Computed values

* B1 rubidium chloride, (001)-oriented surface, film 13.1 angstroms in thickness: GGA-PBE E$_{vac}$ − E$_{VBM}$ 5.97 eV
* FeCoB (Ima2, #46), (010)-oriented surface, film 5.0 angstroms in thickness: GGA-PBE density of electronic states g(E) within roughly 0.2 eV on either side of the Fermi level 0.857 states/eV per atom, spin polarization P close to the Fermi level -42.31 %, largest atomic spin magnetic moment 2.773 μB
* dhcp aluminum (P6$_3$/mmc, #194), neutral monovacancy (site 2 of 2), calculated in a cell of 48 atoms: LDA (remark: doubtful) density of electronic states g(E) within roughly 0.4 eV on either side of the Fermi level 0.440 states/eV per atom
* WMo2Si6 (C222), neutral W vacancy, 36-atom cell, from the pure elements: r²SCAN E$_f$ 2.72 eV
* AgMnPO$_4$ (silver manganese phosphate) (P-1, #2): TPSS largest atomic spin magnetic moment 4.537 μB
* TaW (Cmmm, #65), (100)-oriented surface, film 4.8 angstroms in thickness: r²SCAN vacuum work function 3.63 eV
* 4H-SiC (P63mc), N substituting for C (site 1 of 2), 1 in 16: LAK calculated largest gap near E$_F$ 2.437 eV, calculated gap between the highest occupied and lowest unoccupied levels 0.000 eV; vs observed: undoped SiC (4H, P63mc): band gap 3.2 eV (298 K)
* TaVC (P3m1, #156): GGA-PBEsol (remark: without LO-TO splitting) highest phonon wavenumber at q = 0 (without LO–TO splitting) 669 1/cm
* ordered In$_{0.5}$Ga$_{0.5}$AlO$_3$ (Cm, #8), substitutional Zn on the Al site (6-fold site), 1/6 substitution: GGA-PBE substitution energy 5.48 eV
* Sn2S3Se (Cm), sheet, 1 layer: PBE0@PBE (remark: doubtful) E$_{vac}$ − E$_{CBM}$ 4.62 eV
* scheelite-type silver perrhenate, (001)-oriented surface, film 11.6 angstroms in thickness: HSEsol calculated E$_g$ (direct) 3.906 eV
* Fe$_3$Co$_2$Ni (P4/mmm, #123), (110)-oriented surface, film 4.1 angstroms in thickness: GGA-PBE specific surface energy 2.00 J m-2
* orthorhombic iron diselenide, (010)-oriented surface, film 11.6 angstroms in thickness: GGA-PBEsol (remark: doubtful: it includes the strain energy of another functional's geometry) specific surface energy 1.21 J m-2
* MgMnN$_2$ (I-42d, #122), (110)-oriented surface, film 8.0 angstroms in thickness: RPBE (remark: doubtful: it includes the strain energy of another functional's geometry) specific surface energy 1.21 J m-2
* TaPt$_3$SSe$_7$ (P3m1, #156), neutral Pt monovacancy (site 2 of 3), 36-atom simulation cell, with respect to the elemental phases: PBE+D3(BJ) E$_f$ 3.20 eV
* hcp silver, (11-20)-oriented surface, film 4.4 angstroms in thickness: GGA-PBE (remark: doubtful) density of electronic states g(E) within roughly 0.2 eV on either side of the Fermi level 0.314 states/eV per atom
* Ga$_3$AsN$_2$ (Cmc2$_1$, #36): rev-vdW-DF2 (remark: doubtful: it includes the strain energy of another functional's geometry) ΔH$_f$ -0.30 eV atom⁻¹
* ordered W$_{0.5}$Mo$_{0.5}$Se$_2$ (Pmma, #51): r²SCAN (remark: doubtful: it includes the strain energy of another functional's geometry) ΔH$_f$ -0.66 eV atom⁻¹
* Hf$_4$PtCd (C2/m, #12), (100)-oriented surface, film 16.9 angstroms in thickness: r²SCAN density of electronic states g(E) within roughly 0.2 eV on either side of the Fermi level 0.974 states/eV per atom
* CaGeN2 (I-42d): GGA-PBEsol cell length a 5.419 Å, unit-cell parameter c 7.100 Å, density 4.483 g/cm3, nearest-neighbor distance averaged over all atoms 2.004 Å, minimum nearest-neighbour distance 1.871 Å; vs observed: a = 5.426, c = 7.154 Å (chalcopyrite)
* ordered Hf$_{0.75}$Zr$_{0.25}$S$_{0.25}$Se$_{1.75}$ (Cm, #8): PBE+D3(BJ) mean interlayer distance 6.040 Å
* Ag$_9$InSnSb (P4mm, #99), neutral B interstitial defect, calculated in a cell of 24 atoms: LDA density of electronic states g(E) within roughly 0.4 eV on either side of the Fermi level 0.290 states/eV per atom
* ordered K$_{0.8}$Na$_{0.2}$Cl (R-3m, #166), (11-20)-oriented surface, film 8.8 angstroms in thickness: WC calculated E$_{gap}$ 4.76 eV
* CuI (P3m1), sheet, 1 layer: PBEsol+D3(BJ) E$_{vac}$ − E$_{CBM}$ 2.70 eV; vs observed: CuI (F-43m): electron affinity 3 eV
* HgZn$_2$Sn$_3$P$_6$ (P-4m2, #115), substitutional In on the Sn site (site 2 of 2), 1/6 substitution: GGA-PBEsol (remark: doubtful) total spin magnetic moment of the cell 0.000 μB, largest atomic spin magnetic moment 0.000 μB
* SiAl2 (P-3m1), (10-10) surface, 12.3 Å film: GGA-PBE specific surface energy 0.85 J m-2
* corundum-type In2O3 (R-3c), (0001) surface, 4.8 Å film: GGA-PBE E$_{vac}$ − E$_{CBM}$ 4.16 eV; vs observed: In2O3 (Ia-3): electron affinity 4.5 eV
* CaAlSi, (11-20) slab, thickness ≈ 10 Å, indices referred to the ordered cell, Mg substituted for the outermost Ca: r²SCAN vacuum work function 4.59 eV
* ZrSi$_2$GeO$_8$ (P2/m, #10): PBE0@PBE calculated E$_{gap}$ 4.22 eV
* FeSe (iron selenide) (P4/nmm, #129), free-standing 2D crystal, thickness of 2 layers: rev-vdW-DF2 (remark: doubtful) vacuum work function 4.58 eV; vs observed: FeSe (P4/nmm): work function 5.05 eV (on the (001) face, by laser photoemission, on a cleaved crystal)
* zinc metagermanate ilmenite, (11-20)-oriented surface, film 5.0 angstroms in thickness: GGA-PBEsol calculated E$_{gap}$ 2.07 eV
* SrHfSb$_2$Te$_2$ (Pmm2, #25), neutral Sr-on-Te antisite (9-fold site), biaxially strained by -0.75% in the (100) plane (ordered-cell indices), supercell of 24 atoms: GGA-PBEsol mean outward relaxation of the nearest neighbours around the defect 0.099 Å, largest host-atom relaxation distance 0.381 Å